Ag2MnNiF7 (Imma) by PBE+U → lattice parameter a 7.760 Å, b lattice parameter 10.29 Å, lattice constant c 7.619 Å
Al4C2Ge (R3m) by rev-vdW-DF2 → lattice parameter a 3.221 Å, lattice constant c 34.18 Å, mass per unit volume 3.319 g/cm^3, nearest-neighbor distance averaged over all atoms 2.132 Å
ordered Sn$_{0.5}$Ge$_{0.5}$Te (Cm, #8) by PBE → lattice parameter a 7.803 Å, b lattice parameter 4.370 Å, lattice constant c 7.595 Å, mass per unit volume 6.054 g/cm^3, nearest-neighbor distance averaged over all atoms 2.927 Å, conventional unit cell angle β 109.0 °
ReRh (P4/mmm, #123), uniaxial [110] strain of -1% by PBE → lattice parameter a 2.688 Å, lattice constant c 3.967 Å, mass per unit volume 16.76 g/cm^3, nearest-neighbor distance averaged over all atoms 2.688 Å, shortest Re nearest-neighbour distance 2.688 Å, longest Re bond length in the first coordination shell 2.757 Å
BaPbFe4O8 (Imm2) by PBE+U → lattice parameter a 8.550 Å, b lattice parameter 9.643 Å, lattice constant c 5.331 Å
Y$_{3}$Hf$_{3}$CoHg$_{2}$ (Amm2, #38) by PBEsol → lattice parameter a 3.473 Å, b lattice parameter 14.24 Å, lattice constant c 8.246 Å, mass per unit volume 10.28 g/cm^3, nearest-neighbor distance averaged over all atoms 2.813 Å, shortest Co nearest-neighbour distance 2.496 Å
YScInN3 (P3m1) by PBEsol → lattice parameter a 3.322 Å, lattice constant c 7.950 Å, mass per unit volume 6.353 g/cm^3, nearest-neighbor distance averaged over all atoms 2.307 Å
ordered W$_{0.5}$Mo$_{0.5}$S$_{0.5}$Te$_{1.5}$ (P3m1, #156), uniaxial [1-100] strain of -1.2% by rVV10 → lattice parameter a 3.469 Å, lattice constant c 13.80 Å, mass per unit volume 7.962 g/cm^3, nearest-neighbor distance averaged over all atoms 2.657 Å, shortest Te nearest-neighbour distance 2.743 Å, longest Te bond length in the first coordination shell 2.767 Å
B4 MgS by PBEsol → lattice parameter a 4.026 Å, lattice constant c 6.418 Å, mass per unit volume 2.078 g/cm^3, nearest-neighbor distance averaged over all atoms 2.444 Å, shortest S nearest-neighbour distance 2.444 Å, longest S bond length in the first coordination shell 2.452 Å [observed: MgS (cubic, Fm-3m): density 2.68 g/cm³ (298 K)]
Co$_{2}$PdNiGe$_{4}$ (Pm, #6) by PBEsol → lattice parameter a 5.328 Å, b lattice parameter 3.403 Å, lattice constant c 5.998 Å, mass per unit volume 8.758 g/cm^3, nearest-neighbor distance averaged over all atoms 2.345 Å, conventional unit cell angle β 90.49 °
TiO2(B) (C2/m), +2.4% biaxial strain in the (010) plane by PBEsol → lattice parameter a 12.47 Å, b lattice parameter 3.662 Å, lattice constant c 6.694 Å, mass per unit volume 3.629 g/cm^3, nearest-neighbor distance averaged over all atoms 1.856 Å, shortest Ti nearest-neighbour distance 1.781 Å [observed: TiO2 (C2/m): a = 12.197, b = 3.754, c = 6.535 Å (on the paper's own axes); unstrained TiO2 (TiO2(B), monoclinic, C2/m): density 3.73 g/cm³]
ordered PbZr$_{0.5}$Ti$_{0.5}$O$_{3}$ (P4mm, #99), biaxially strained by -3.6% in the (110) plane by PBEsol → lattice parameter a 5.607 Å, lattice constant c 4.118 Å, mass per unit volume 8.347 g/cm^3, nearest-neighbor distance averaged over all atoms 2.025 Å, shortest Zr nearest-neighbour distance 1.963 Å, longest Zr bond length in the first coordination shell 2.155 Å
AgIn$_{2}$Sn$_{2}$ (I4mm, #107) by PBEsol → lattice parameter a 3.249 Å, lattice constant c 22.61 Å, mass per unit volume 8.001 g/cm^3, nearest-neighbor distance averaged over all atoms 3.100 Å, shortest Sn nearest-neighbour distance 3.021 Å, longest Sn bond length in the first coordination shell 3.398 Å
Mg$_{2}$SnO$_{4}$ (Pbam, #55) by PBE → lattice parameter a 5.209 Å, b lattice parameter 9.943 Å, lattice constant c 3.108 Å, mass per unit volume 4.772 g/cm^3, nearest-neighbor distance averaged over all atoms 2.051 Å [observed: Mg2SnO4 (Fd-3m): density 4.74 g/cm³]
CuGaAsCl (I2$_{1}$2$_{1}$2$_{1}$, #24) by PBE → lattice parameter a 5.797 Å, b lattice parameter 5.959 Å, lattice constant c 10.75 Å, mass per unit volume 4.356 g/cm^3, nearest-neighbor distance averaged over all atoms 2.419 Å, shortest Ga nearest-neighbour distance 2.415 Å
LuCdAlC$_{2}$ (P-4m2, #115) by PBE → lattice parameter a 3.768 Å, lattice constant c 5.727 Å, mass per unit volume 6.910 g/cm^3, nearest-neighbor distance averaged over all atoms 2.332 Å
YSc$_{2}$Al$_{3}$N$_{6}$ (C2/m, #12), biaxially strained by +1% in the (001) plane by PBEsol → lattice parameter a 5.338 Å, b lattice parameter 9.525 Å, lattice constant c 5.240 Å, mass per unit volume 4.480 g/cm^3, nearest-neighbor distance averaged over all atoms 2.055 Å, shortest Y nearest-neighbour distance 2.293 Å
GaAl$_{2}$As$_{3}$ (Imm2, #44), at p = 6 GPa by PBEsol → lattice parameter a 3.921 Å, b lattice parameter 11.76 Å, lattice constant c 5.538 Å, mass per unit volume 4.534 g/cm^3, nearest-neighbor distance averaged over all atoms 2.398 Å, shortest As nearest-neighbour distance 2.396 Å
Ge$_{7}$SeTe$_{6}$ (R3, #146), biaxially strained by -2.4% in the (0001) plane by r2SCAN → lattice parameter a 10.71 Å, lattice constant c 11.47 Å, mass per unit volume 5.919 g/cm^3, nearest-neighbor distance averaged over all atoms 2.710 Å, shortest Se nearest-neighbour distance 2.588 Å, longest Se bond length in the first coordination shell 2.588 Å
gamma-MnSe by PBE (remark: not the ground state) → lattice parameter a 4.216 Å, lattice constant c 6.806 Å, mass per unit volume 4.245 g/cm^3, nearest-neighbor distance averaged over all atoms 2.571 Å [observed: a = 4.12, c = 6.72 Å (diffraction); MnSe (Fm-3m): density 5.59 g/cm³]
PdNi$_{7}$ (Pmmm, #47), biaxially strained by +0.75% in the (001) plane by PBE → lattice parameter a 2.578 Å, b lattice parameter 3.542 Å, lattice constant c 10.17 Å, mass per unit volume 9.254 g/cm^3, nearest-neighbor distance averaged over all atoms 2.465 Å, shortest Ni nearest-neighbour distance 2.446 Å
Ga6As3PSb2 (P1), -1.5% biaxial strain in the (001) plane by PBEsol → lattice parameter a 6.960 Å, b lattice parameter 6.960 Å, lattice constant c 7.103 Å, mass per unit volume 5.411 g/cm^3, nearest-neighbor distance averaged over all atoms 2.424 Å, shortest As nearest-neighbour distance 2.419 Å
InH$_{2}$F (P4/mmm, #123), biaxially strained by -0.5% in the (001) plane by PBEsol → lattice parameter a 3.747 Å, lattice constant c 4.304 Å, mass per unit volume 3.733 g/cm^3, nearest-neighbor distance averaged over all atoms 1.943 Å, shortest In nearest-neighbour distance 1.874 Å, longest In bond length in the first coordination shell 1.874 Å
cubic perovskite SrSnO$_{3}$, at p = 4 GPa by r2SCAN → lattice parameter a 4.036 Å, mass per unit volume 6.423 g/cm^3, nearest-neighbor distance averaged over all atoms 2.185 Å, shortest Sn nearest-neighbour distance 2.018 Å, longest Sn bond length in the first coordination shell 2.018 Å, change in cell volume -2.246 % [observed: SrSnO3 (orthorhombic, Pnma) at ambient pressure: density 6.56 g/cm³ (powder, X-ray density)]
TiTaCoAl$_{3}$ (Amm2, #38), biaxially strained by +2.25% in the (010) plane by r2SCAN → lattice parameter a 4.036 Å, b lattice parameter 3.601 Å, lattice constant c 12.41 Å, mass per unit volume 6.787 g/cm^3, nearest-neighbor distance averaged over all atoms 2.635 Å, shortest Ta nearest-neighbour distance 2.731 Å
VNbSiN (R3m, #160) by r2SCAN → lattice parameter a 2.989 Å, lattice constant c 19.46 Å, mass per unit volume 6.153 g/cm^3, nearest-neighbor distance averaged over all atoms 2.196 Å, shortest V nearest-neighbour distance 1.972 Å, longest V bond length in the first coordination shell 1.972 Å
NaScHf2O6 (I-42m), at 4 GPa by PBE → lattice parameter a 5.491 Å, lattice constant c 8.214 Å, mass per unit volume 6.985 g/cm^3, nearest-neighbor distance averaged over all atoms 2.139 Å, shortest Sc nearest-neighbour distance 2.135 Å, longest Sc bond length in the first coordination shell 2.135 Å
Y$_{2}$Mn$_{2}$AlSb (Amm2, #38) by PBEsol → lattice parameter a 5.721 Å, b lattice parameter 3.928 Å, lattice constant c 10.86 Å, mass per unit volume 5.939 g/cm^3, nearest-neighbor distance averaged over all atoms 2.735 Å
Na$_{11}$Tl$_{3}$Mn$_{2}$O$_{9}$ (P3, #143) by PBE+U → lattice parameter a 6.621 Å, lattice constant c 11.57 Å
NbVWS$_{8}$ (Cm, #8), at p = 2 GPa by r2SCAN+D3(BJ) → lattice parameter a 22.54 Å, b lattice parameter 4.419 Å, lattice constant c 5.551 Å, mass per unit volume 3.509 g/cm^3, nearest-neighbor distance averaged over all atoms 2.183 Å, shortest V nearest-neighbour distance 1.999 Å
Mg$_{2}$HfSiO$_{6}$ (R3, #146), uniaxial [0001] strain of +1.2% by PBE → lattice parameter a 5.082 Å, lattice constant c 13.84 Å, mass per unit volume 5.652 g/cm^3, nearest-neighbor distance averaged over all atoms 1.899 Å, shortest O nearest-neighbour distance 1.790 Å, longest O bond length in the first coordination shell 2.184 Å
Nb$_{4}$TiCN$_{4}$ (R3m, #160), at p = 7.5 GPa by r2SCAN → lattice parameter a 3.073 Å, lattice constant c 38.04 Å, mass per unit volume 7.805 g/cm^3, nearest-neighbor distance averaged over all atoms 2.158 Å, shortest Nb nearest-neighbour distance 2.154 Å, longest Nb bond length in the first coordination shell 2.240 Å